Simulation summary

Crystal & Symmetry & Case & Theory & Remark & Result & measured \\
\hline
gallium monotelluride (GaTe) & - & free-standing 2D crystal & DFT (LDA) & - & calculated smallest direct gap 2.058 eV & - \\
PbSnNSb & P3m1 & lattice parameters set to PbZrNSb values & DFT-PBE & - & density of states within about 0.2 eV of the Fermi level 0.338 states/eV per atom; mean Fermi velocity 9.449 10⁵ m/s & - \\
V2O5 & I4/mmm & at 2.5 GPa & DFT-r2SCAN & - & volume 15.0 Å³/atom & V2O5 (Pmmn) at ambient pressure: volume = 12.80 Å³/atom (292 K, diffraction) \\
Sr$_2$Pd$_2$Zn & C2/c & - & rev-vdW-DF2 & - & density of states within about 0.2 eV of the Fermi level 0.432 states/eV per atom & - \\
HgZnTe$_2$ & P$\bar{4}$m2 & - & DFT-PBEsol & without LO-TO splitting & top optical phonon 173 cm-1 & - \\
Ge2S3Se & P3m1 & - & PBE+D3(BJ) & - & energy of formation -0.28 eV/atom & - \\
CaLaNi$_2$S$_6$ & Fm$\bar{3}$m & - & DFT-PBEsol & - & volume 17.9 Å³/atom & - \\
Pb$_2$HfTiO$_6$ & P4mm & +1.5% equibiaxial strain in (001) & MACE-MPA-0 (machine-learned potential) & - & volume 14.1 Å³/atom & - \\